revTPSS run on phosphoric acid (P2₁/c) (remark: it relaxed far from the starting structure) finished: lattice parameter a = 6.051 Å, length of lattice vector b = 4.847 Å, c = 13.342 Å, β angle = 97.07 deg
revPBE+D3 run on Ba₂V₂Te₂O₁₁ (P2₁/m) finished: lattice parameter a = 7.512 Å, length of lattice vector b = 7.715 Å, c = 9.623 Å, β angle = 93.82 deg
r²SCAN+D4 run on 1T-PtS2 (P-3m1) finished: lattice parameter a = 3.551 Å, c = 5.202 Å; vs lab value: a = 3.537 Å (CdI2 type)
r²SCANh run on Ba2SmInSe5 (Cmc21) finished: lattice parameter a = 4.313 Å, length of lattice vector b = 19.105 Å, c = 13.439 Å; vs lab value: a = 4.287, b = 18.805, c = 13.25 Å (153 K, diffraction, on the paper's own axes)